We ran PET-OMat-S+D3(BJ) (machine-learned potential) on CdS (Cmcm, #63) (on the lattice of MnS) (remark: doubtful) and found that its bulk modulus B0 is 60 GPa. In the lab, unstrained CdS (P63mc) shows a bulk modulus of 61.5 GPa. We ran PET-MAD-S 1.6+D3(BJ) (machine-learned potential) on Al8Te2Se3S3 (P3m1, #156) and found that its formation energy is -0.76 eV atom⁻¹. We ran HSE06 on InScZnO4 (R3m) (+1.5% uniaxial strain along [1-100]) and found that its calculated minimum direct energy gap is 3.453 eV. When CuAu-type InGaAs2 is calculated with PBE, the mean atomic volume is 26.6 Å³/atom. We ran r²SCAN on La2Ag3Cu3Al4 (Amm2) (-0.8% uniaxial strain along [010]) and found that its largest Ag–ligand distance in the first coordination shell is 3.286 Å and its ⟨ε⊥⟩ is 0.243 %. We ran vdW-DF2 on NbW (R-3m, #166) and found that its density of states N(E) averaged over approximately EF ± 0.2 eV is 1.179 states/eV per atom and its Fermi-surface average of vF is 4.901 10⁵ m/s. We ran PBEsol+D3(BJ) on In2GaAsSb2 (Pmn21) (remark: doubtful: it includes the strain energy of another functional's geometry) and found that its formation energy is -0.05 eV atom⁻¹. When delafossite CuAlO2 (R-3m, #166) is calculated with AM05, the formation energy is -2.01 eV atom⁻¹. We ran GLLB-SC on an ultrathin sheet of WMoSe4 (+2.25% uniaxial strain along a shortest lattice vector) and found that its conduction-band effective mass is 0.41 mₑ. We ran PBE on NiZnSn2 (P-3m1, #164) (-2% biaxial strain in the (0001) plane) and found that its mean atomic volume is 19.2 Å³/atom. When BaAlSi (P-6m2, #187) (-1.5% biaxial strain in the (0001) plane) is calculated with AM05, the density of states N(E) averaged over approximately EF ± 0.2 eV is 0.577 states/eV per atom, the Fermi-surface average of vF is 4.208 10⁵ m/s, the E_strained − E_unstrained is 5.669 meV/atom and the mean biaxial stress (tension positive) is -2.289 GPa. When GeSc2Se2Te2 (Imm2, #44) is calculated with PBE (remark: doubtful: the gap is so narrow that the bands may be inverted), the conduction-band effective mass is 0.45 mₑ. We ran r2SCAN+D3(BJ) on SiSe2 (Pa-3) and found that its mean atomic volume is 19.1 Å³/atom. As measured, SiSe2 (Ibam) has a volume of 28.25 Å³/atom (diffraction). We ran PET-OMat-S (machine-learned potential) on B4P2AsSb (R3m, #160) and found that its G_VRH is 111.9 GPa, its aggregate Young's modulus Y (VRH) is 260.6 GPa, its c11 is 282.6 GPa, its c12 is 56.64 GPa, its c13 is 42.49 GPa and its c33 is 317.1 GPa. When Ge is calculated with PET-OMat-S (machine-learned potential), the mean atomic volume is 24.0 Å³/atom. As measured, it has a volume of 22.64 Å³/atom (298 K, diffraction). We ran PBEsol on Cd2SSe (P-4m2, #115) and found that its mh* (harmonic average over directions) is 0.205 mₑ, its G_VRH is 16.42 GPa, its aggregate Young's modulus Y (VRH) is 44.96 GPa, its c11 is 84.92 GPa and its c12 is 35.89 GPa.